Simulation summary

| formula | space group | system | method | remark | result | lab value |
|---|---|---|---|---|---|---|
| IrCo | - | (001) slab, about 9 Å thick ({311} on the underlying cubic axes), with Pt for the outermost Ir | GGA-PBE | - | magnetic moment per atom 1.01 μB per atom | - |
| CaHgGeSb2 | P-6m2 | Sc substituting for Ca, 1 in 6 | r²SCAN | - | density of states within about 0.4 eV of the Fermi energy 0.431 states/eV per atom | - |
| Ta₃Nb₃S₄O₄ | Pm, monoclinic | - | GGA-PBE | - | crystal density 7.125 g/cc; mean NN distance 2.245 angstrom; lattice constant a 8.925 angstrom; cell length b 3.158 angstrom; cell length c 9.106 angstrom; conventional unit cell angle β 113.0 deg | - |
| Ni2AuAg | C2/m | (010) surface, 8.3 Å film | LDA | - | magnetic moment per atom 0.23 μB per atom | - |
| BaHg | Pm-3m | - | GGA-PBEsol | - | density of states within about 0.2 eV of the Fermi energy 0.677 states/eV per atom; mean Fermi speed 6.876 10⁵ m/s | - |
| 6R-PbI₂ | - | two-dimensional (2D) nanosheet, 1 layer | r2SCAN+rVV10 | - | theoretical E_g 2.95 eV | PbI2 (P63mc): optical gap 2.58 eV (nanostructure, 3 layers, 3 nm, 4 K, exciton photoluminescence peak wavelength) |
| MgCuAl2 | Cmcm | (001) surface, 7.1 Å film | LDA | - | density of states within about 0.2 eV of the Fermi energy 0.498 states/eV per atom | - |
| M'-YTaO4 | P2/c | neutral H interstitial, 24-atom cell | GGA-PBEsol | doubtful | total spin magnetic moment of the cell 0.993 μB; largest on-site spin moment 0.391 μB | - |
| La₂Pd₅Au₅ | P3̄m1, trigonal | Zr dopant on a La site, 1 in 6 | r²SCAN | - | density of states within about 0.4 eV of the Fermi energy 0.395 states/eV per atom | - |
| L11 NiCu | R-3m | (11-20) surface, 4.9 Å film | RPBE | doubtful | spin polarization P close to the Fermi level -66.20 %; largest on-site spin moment 0.532 μB | - |
| Nowotny–Juza LiZnN | - | Cd dopant on a Li site, 1 in 16 | GGA-PBEsol | - | substitution energy 4.20 eV | - |
| Bi₂TeSe₂ | C2/m, monoclinic | two-dimensional (2D) nanosheet, 2 layers | PBE+D3(BJ) | - | ionisation energy 5.25 eV | - |
| SrCu₂Sb₂(110) surface | P4/nmm, tetragonal | 9.0 Å film | r²SCAN | - | mean NN distance 2.724 angstrom; film thickness (nucleus to nucleus) 7.308 angstrom; minimum interatomic distance 2.549 angstrom | - |
| HfZrBr₈ | P2, monoclinic | - | PBE+D3(BJ) | - | avg. NN distance (Br) 2.561 angstrom | - |
| trigonal Te(0001) surface | - | 10.0 Å film | PBEsol+SOC | - | electron work function 4.49 eV | Te (P3121): work function 4.8 eV (photoelectric) |
| Mg2Zn3O5 | R3m | neutral O vacancy (site 4 of 5), 30-atom cell | GGA-PBE | - | mean radial displacement of the defect's first coordination shell (positive outward) -0.117 angstrom; displacement d_max of the most displaced host atom 0.166 angstrom | - |
| NbP | I4₁md, tetragonal | neutral missing Nb atom, 36-atom cell | GGA-PBE | - | mean radial displacement of the defect's first coordination shell (positive outward) -0.023 angstrom; displacement d_max of the most displaced host atom 0.063 angstrom | - |
| wurtzite CuCl | P63mc | (11-20) surface, 9.3 Å film | rSCAN | - | electron affinity 3.76 eV | - |
| CdHg4S5 | Imm2 | - | PET-OMat-S (machine-learned potential) | - | atomic volume 26.8 Å3/atom | - |
| Cr₂SbTe(112̄0) surface | P6̄m2, hexagonal | 6.0 Å film | GGA-PBEsol | - | E_surf 1.04 J/m² | - |
| CoCuAl2 | P4/mmm | (110) surface, 4.0 Å film | SevenNet-0 (machine-learned potential) | - | E_surf 1.51 J/m² | - |
| Hf₂ZrNbO₈ | C222, orthorhombic | - | SevenNet-l3i5 (machine-learned potential) | - | atomic volume 14.3 Å3/atom | - |
| Si2CGe | P3m1 | As substituting for C (site 2 of 2), 1 in 8 | GGA-PBEsol | - | density of states within about 0.4 eV of the Fermi energy 0.149 states/eV per atom | - |
| Mo₄S₄Se₃Te | P3m1, trigonal | Ta dopant on a Mo site (site 1 of 4), 1 in 12 | PBE+D3(BJ) | - | substitution energy -0.25 eV | - |
| InGaN₂(101̄0) surface | R3̄m, rhombohedral | 5.5 Å film | SevenNet-0 (machine-learned potential) | - | E_surf 0.89 J/m² | - |
| Pb₇S₆Se | C2/m, monoclinic | - | HSE06@PBE | - | theoretical E_g 0.78 eV | - |
| BiSb₃Te₆ | Cm, monoclinic | two-dimensional (2D) nanosheet, 2 layers | HSE | - | theoretical E_g^dir 0.692 eV | bulk BiSb3Te6 (alloy, R-3m): band gap 0.17 eV (FTIR absorption edge) |
| Cu₂Sb₂Se₅ | P3̄m1, trigonal | - | PBEsol+D3(BJ) | - | density of states within about 0.2 eV of the Fermi energy 0.616 states/eV per atom | - |
| ε-Ag₃Sn(100) surface | Pmmn, orthorhombic | 4.8 Å film | LDA | - | density of states within about 0.2 eV of the Fermi energy 0.495 states/eV per atom | - |
| Re₃MoO₁₂ | Im3̄m, cubic | neutral missing O atom (next to 1 Mo and 1 Re), 32-atom cell, from the pure elements | LDA | - | formation enthalpy 4.19 eV | - |
| 3R-WS2 | R3m | sheet, 2 layers | optB88-vdW | - | directionally averaged hole effective mass (harmonic mean) 0.885 m_0 | - |
| Ba₃CaRu₂O₉ | P3̄m1, trigonal | neutral missing Ba atom (site 2 of 2), 30-atom cell | AM05 | doubtful | density of states within about 0.4 eV of the Fermi energy 0.527 states/eV per atom | - |